MACE-MPA-0 (machine-learned potential) predicts that As3 In1 O4 Se2 [#38] has an energy of formation of -0.76 eV/atom.
r2SCAN gives BaMgGe [F-43m] an energy of formation of -0.39 eV/atom.
SCAN predicts that Pt1 Se8 Sn3 [#164] (remark: doubtful: it includes the strain energy of another functional's geometry) has an energy of formation of -0.35 eV/atom.
PBE predicts that Co1 Ni1 P2 Si2 [#160] has an energy of formation of -0.26 eV/atom.
RPBE gives In2VCS [P-6m2] (remark: doubtful: it includes the strain energy of another functional's geometry) an energy of formation of 0.23 eV/atom.
TPSS gives PbBi [C2/m] (remark: doubtful: it includes the strain energy of another functional's geometry) an energy of formation of 0.12 eV/atom.
MACE-MPA-0 (machine-learned potential) gives Al1 As2 B3 N6 [#156] (remark: doubtful: it includes the strain energy of another functional's geometry) an energy of formation of -0.17 eV/atom.
PBE gives Ag2NiSn [Pmmn] (remark: doubtful: it includes the strain energy of another functional's geometry) an energy of formation of 0.11 eV/atom.
PBEsol gives As1 Ba1 In1 [#194] an energy of formation of -0.61 eV/atom.
LDA gives vacancy-ordered double perovskite Rb2WCl6 [Fm-3m] (remark: doubtful: it includes the strain energy of another functional's geometry) an energy of formation of -1.57 eV/atom. In the lab, Rb2WCl6 (Fm-3m) shows a formation enthalpy of -1429 kJ/mol (single crystal, 298 K).
PET-OMAD-S (machine-learned potential) predicts that W2S3Se [P3m1] (remark: doubtful: it includes the strain energy of another functional's geometry) has an energy of formation of -0.82 eV/atom.
SevenNet-l3i5 (machine-learned potential) predicts that ordered Ge₀.₅Si₀.₅O₂ [#12] has an energy of formation of -2.09 eV/atom.
PBEsol predicts that ordered ScSbSe₀.₅S₀.₅Te₂ [#44] has an energy of formation of -0.46 eV/atom.
PBEsol gives cesium lead iodide [#127] an energy of formation of -1.18 eV/atom. In experiments on CsPbI3 (Pnma), the formation enthalpy is -538.9 kJ/mol (solution calorimetry in DMSO).
PBEsol gives Co1 Ni1 Si2 [#26] an energy of formation of -0.63 eV/atom.
PBEsol gives Al1 N3 Sc1 Y1 [#156] an energy of formation of -1.60 eV/atom.
WC gives Al3PAs2 [P3m1] an energy of formation of -0.50 eV/atom.
PBE gives Ba2 O6 Pb1 W1 [#87] (remark: doubtful: it includes the strain energy of another functional's geometry) an energy of formation of -2.50 eV/atom.
PBEsol gives Cs1 I6 Li4 Rb1 [#12] an energy of formation of -1.62 eV/atom.
LDA predicts that C1 N2 Nb2 W1 [#107] (remark: doubtful: it includes the strain energy of another functional's geometry) has an energy of formation of -0.76 eV/atom.
PET-OMat-S (machine-learned potential) predicts that ordered Ti₀.₅Zr₀.₅Ge₀.₅Si₁.₅ [#21] has an energy of formation of -0.49 eV/atom.
PBEsol gives Ge1 Hf2 O8 Zr1 [#3] an energy of formation of -3.09 eV/atom.
r2SCAN predicts that MgCu2 [I4/mmm] (remark: doubtful: it includes the strain energy of another functional's geometry) has an energy of formation of -0.02 eV/atom. In the lab, MgCu2 (MgCu2 type (C15), Fd-3m) shows a formation enthalpy of -33.9 kJ/mol (298 K).
PBEsol gives C1 Hf3 N2 [#139] an energy of formation of -1.71 eV/atom.
MS2 gives SnSiWO6 [R3] (remark: doubtful: it includes the strain energy of another functional's geometry) an energy of formation of -2.01 eV/atom.
MACE-MPA-0 (machine-learned potential) predicts that ordered Sc₀.₅In₀.₅N [#25] has an energy of formation of -0.82 eV/atom.
PBE predicts that As1 B3 N1 P1 [#156] (remark: doubtful: it includes the strain energy of another functional's geometry) has an energy of formation of -0.01 eV/atom.
PBE predicts that Ba1 Sc4 Si3 [#123] has an energy of formation of -0.51 eV/atom.
PET-OMat-S (machine-learned potential) predicts that IrAg [P-6m2] has an energy of formation of 0.36 eV/atom.
PBE predicts that Al1 C1 Li1 [#194] has an energy of formation of 0.02 eV/atom.
PBE gives tantalum carbide [#189] an energy of formation of -0.15 eV/atom. Experimentally, TaC (Fm-3m) has a formation enthalpy of -142 kJ/mol, or -0.736 eV/atom (298 K).
r2SCAN gives Li2TaNbO6 [R-3] an energy of formation of -2.85 eV/atom.